{"formula": "Hf4N6TiZr", "sg": "P-1, No. 2", "case": "C-for-N substitution (next to 6 Hf), 1-in-12 replacement", "xc": "r2SCAN meta-GGA", "density of states within about 0.4 eV of the Fermi level [states/eV per atom]": 0.324}
{"formula": "CoLa2NNi", "sg": "P4/mmm, No. 123", "xc": "SevenNet-l3i5 (machine-learned potential)", "volume [Å³ per atom]": 19.1}
{"formula": "Ba4Cu3O6Se", "sg": "Im-3m, No. 229", "case": "neutral interstitial Ar atom, 28-atom supercell", "xc": "r2SCAN-L", "density of states within about 0.4 eV of the Fermi level [states/eV per atom]": 0.182}
{"formula": "AgGeSc(10-10) surface", "sg": "P-62m, No. 189", "case": "19.7 Å thick layer", "xc": "DFT-LDA", "density of states within about 0.2 eV of the Fermi level [states/eV per atom]": 0.352}
{"formula": "Al5Ni3PtRu", "sg": "P4mm, No. 99", "xc": "HSE06 hybrid DFT", "theoretical band gap [eV]": 0.00}
{"formula": "Ba4AgIn", "sg": "P4/mmm", "case": "(101) surface, 7.9 Å film", "xc": "GGA-PBEsol", "work function [eV]": 2.41}
{"formula": "CuNiZr4(101) surface", "sg": "P4/mcc, No. 124", "case": "6.0 Å thick layer", "xc": "r2SCAN meta-GGA", "mean distance to the nearest neighbour [Å]": 2.628, "distance between the film's outermost nuclei [Å]": 4.615, "shortest distance between two atoms [Å]": 2.507}
{"formula": "CrISe", "sg": "P2_1/m, No. 11", "case": "S-for-Se substitution, 1-in-8 replacement", "xc": "SCAN+rVV10", "net spin moment of the cell [μB]": 24, "largest spin moment on one atom [μB]": 3.155}
{"formula": "AuInTe2(100) surface", "sg": "P2_1, No. 4", "case": "20.5 Å thick layer", "xc": "GGA-PBEsol", "mean distance to the nearest neighbour [Å]": 2.664, "distance between the film's outermost nuclei [Å]": 17.43, "shortest distance between two atoms [Å]": 2.594}
{"formula": "CNbTa(11-20) surface", "sg": "P3m1, No. 156", "case": "6.2 Å thick layer", "xc": "r2SCAN meta-GGA", "mean distance to the nearest neighbour [Å]": 2.110, "distance between the film's outermost nuclei [Å]": 4.584, "shortest distance between two atoms [Å]": 2.076}
{"formula": "GaAl2PAs2", "sg": "Immm", "case": "(001) surface, 22.7 Å film", "xc": "DFT-LDA", "density of states within about 0.2 eV of the Fermi level [states/eV per atom]": 0.414}
{"formula": "Ag2BaSe2SiTe2", "sg": "C2, No. 5", "xc": "r2SCAN meta-GGA", "formation energy [eV per atom]": -0.78}
{"formula": "Cr6Ge6Zr(10-11) surface", "sg": "P6/mmm, No. 191", "case": "3.8 Å thick layer", "xc": "PET-OMat-S (machine-learned potential)", "surface energy [J/m²]": 1.41}
{"formula": "ordered GaP0.2Sb0.8(100) surface", "sg": "Imm2, No. 44", "case": "8.5 Å thick layer", "xc": "HSE12", "theoretical band gap [eV]": 1.52}
{"formula": "GdNbO4(101) surface", "sg": "I4_1/a, No. 88", "case": "4.7 Å thick layer", "xc": "GGA-PBEsol", "ionization potential [eV]": 5.21}
{"formula": "Pb7Se3Te4", "sg": "Cm, No. 8", "case": "Cd-for-Pb substitution (site 2 of 7), 1-in-21 replacement", "xc": "HSE06 hybrid DFT", "theoretical widest gap near the Fermi level [eV]": 0.884, "theoretical gap between filled and empty levels [eV]": 0.884}
{"formula": "AlAsCaO(11-20) surface", "sg": "P6_3mc, No. 186", "case": "7.8 Å thick layer", "xc": "r2SCAN+D3(BJ)", "surface energy [J/m²]": 1.06}
{"formula": "Cr23C6", "sg": "Fm-3m", "expt.": "formation enthalpy -289.9 kJ/mol (298 K, adiabatic oxygen combustion calorimetry)", "xc": "r2SCAN+rVV10", "formation energy [eV per atom]": 0.09}
{"formula": "Ba2Cu2Se2Te", "sg": "P-1, No. 2", "xc": "GGA-PBEsol", "remark": "doubtful: it relaxed to a cell whose proportions differ from the given one's by over 8%", "mean electron effective mass [electron masses]": 0.54}
{"formula": "CoSiZr(001) surface", "sg": "Pnma, No. 62", "case": "17.6 Å thick layer", "xc": "r2SCAN+SOC", "remark": "doubtful: it includes the strain energy of another functional's geometry", "surface energy [J/m²]": 2.68}
{"formula": "AgAlGa2La", "sg": "I-4m2, No. 119", "xc": "SevenNet-0 (machine-learned potential)", "shear modulus (Hill average) [GPa]": 16.19, "Young's modulus (Hill average) [GPa]": 45.16, "elastic constant C11 [GPa]": 93.56, "elastic constant C12 [GPa]": 50.80, "elastic constant C13 [GPa]": 64.76, "elastic constant C33 [GPa]": 101.7}
{"formula": "Al2C2Ta3Zr", "sg": "P3m1, No. 156", "xc": "GGA-PBEsol", "density of states within about 0.4 eV of the Fermi level [states/eV per atom]": 0.324}
{"formula": "Co3NiTi8", "sg": "C2/m, No. 12", "xc": "GGA-PBEsol", "remark": "doubtful: it relaxed to a cell whose proportions differ from the given one's by over 8%", "density of states within about 0.4 eV of the Fermi level [states/eV per atom]": 0.982, "spin polarisation near the Fermi level [%]": -0.05, "highest zone-centre vibration of the computed cell [cm⁻¹]": 329.6, "largest spin moment on one atom [μB]": 0.166, "energy of mixing from Ti2Co and Ti2Ni in the I4/mmm structure [meV/atom]": 0.676}
{"formula": "AgCu4Zn5(110) surface", "sg": "P4/mmm, No. 123", "case": "8.1 Å thick layer", "xc": "r2SCAN meta-GGA", "mean distance to the nearest neighbour [Å]": 2.516, "distance between the film's outermost nuclei [Å]": 6.741, "shortest distance between two atoms [Å]": 2.471}